Computed values

| Formula | Space group | Case | Method | Remark | Result | measured |
|---|---|---|---|---|---|---|
| ordered WSe0.5Te1.5 | P3m1 | -1.5% strain applied along the [1-100] axis | rev-vdW-DF2 | - | a 3.439 angstrom; unit-cell parameter c 13.90 angstrom; mass per unit volume 9.592 g cm⁻³; nearest-neighbor distance averaged over all atoms 2.667 angstrom; distance from tellurium to the closest atom in its first coordination shell 2.717 angstrom; maximum distance from Te to its first-shell neighbors 2.736 angstrom | - |
| RuFe6 | C2/m | - | r²SCAN | doubtful: it includes the strain energy of another functional's geometry | ΔEf 0.06 eV per atom | - |
| Ni4CoSi10 | I4/m | - | GGA-PBEsol | - | volume 12.9 Å³ per atom | - |
| zinc blende niobium(III) nitride | F-43m | - | revTPSS | - | volume 13.6 Å³ per atom | NbN (Fm-3m): volume = 10.50 Å³/atom (diffraction) |
| NiBa2OF5 | C2/c | - | PBE+U | - | volume 15.6 Å³ per atom | - |
| In4ISe2S | Cm | - | GGA-PBE | - | volume 32.2 Å³ per atom | - |
| CoLi2Se2 | P-4m2 | - | WC | not the ground state | density of states N(E) averaged over approximately EF ± 0.2 eV 0.543 states/eV per atom; spin polarization ratio near the Fermi energy -26.36 %; max. atomic spin moment ms 2.030 μB | - |
| Ca4Sb2O | I4/mmm | at the lattice parameters of Ca4As2O | HSE06 | - | calculated bandgap energy 1.31 eV | - |
| NbZr2C3 | P-3m1 | - | r2SCAN+D3(BJ) | - | electronic density of states at the Fermi level N(EF) 0.257 states/eV per atom | - |
| ZrHf5N6 | P-6m2 | at p = 8 GPa | GGA-PBEsol | - | volume 11.2 Å³ per atom | - |
| GeSb2Te4 (GST-124) | R-3m | (10-10)-plane biaxial strain: +1.5% | GGA-PBEsol | - | a 4.206 angstrom; unit-cell parameter c 39.40 angstrom; mass per unit volume 6.713 g cm⁻³; nearest-neighbor distance averaged over all atoms 2.967 angstrom; distance from antimony to the closest atom in its first coordination shell 2.989 angstrom; maximum distance from Sb to its first-shell neighbors 3.184 angstrom | unstrained GeSb2Te4 (stable, layered, R-3m): a = 4.24, c = 41.125 Å, density = 6.467 g/cm³ (calculated from lattice parameters) |
| A7 elemental antimony | - | (0001)-plane biaxial strain: -1% | GGA-PBEsol | - | volume 29.6 Å³ per atom | unstrained Sb (R-3m): volume = 29.96 Å³/atom (4 K, diffraction) |
| InBAs2 | P-4m2 | - | revPBE | doubtful | density of states N(E) averaged over approximately EF ± 0.2 eV 0.045 states/eV per atom | - |
| Fe4HfY | F-43m | nonmagnetic calculation | r²SCAN | - | calculated bandgap energy 0.00 eV | - |
| ordered Cd0.25Mg0.75O | Pm | - | GGA-PBEsol | - | calculated Eg (direct) 1.711 eV | - |
| ordered Mg0.25Zn0.75O | Cm | (100)-plane biaxial strain: +1.2% | GGA-PBEsol | - | lowest zone-center optical phonon frequency (negative if imaginary) 101.0 cm^-1 | - |